Calculated properties

Compound  Symmetry  System  Theory  Remark  Result  expt.
tetragonal Co₂TaNb  #123  -  DFT-PBE  -  V/N 14.6 Å³/atom  -
tetragonal ZrHfS₄  #115  -  DFT-PBE  -  lowest zone-centre optic mode frequency (negative when imaginary) -69.66 cm^-1  -
hexagonal MoWS₂Se₂  #187  +1% (0001) biaxial strain  B3PW91  -  calculated energy band gap 1.18 eV  MoWS2Se2 (alloy, P63/mmc): optical gap 1.74 eV (nanostructure, UV-Vis absorbance)
2H-carborundum  -  -0.75% (0001) biaxial strain  PET-OMat-S (machine-learned potential)  -  energy relative to the unstrained structure 2.205 meV per atom; average of the two in-plane principal stresses (tension taken as positive) -4.557 GPa  -
BaPbSn2O6  P4/mmm  -  DFT-r2SCAN  -  calculated energy band gap 1.90 eV  -
Pr5Fe2Ga3  Cmcm  -  DFT-PBE  -  length of lattice vector a 14.16 Å; b-axis lattice constant 6.745 Å; c-axis length 10.39 Å  -
trigonal AlBNP  #156  -  GW (G0W0@PBEsol)  -  calculated energy band gap 2.09 eV  -
orthorhombic NbGaPb₂O₆  #38  -  DFT-r2SCAN  doubtful: it includes the strain energy of another functional's geometry  heat of formation -2.06 eV/atom  -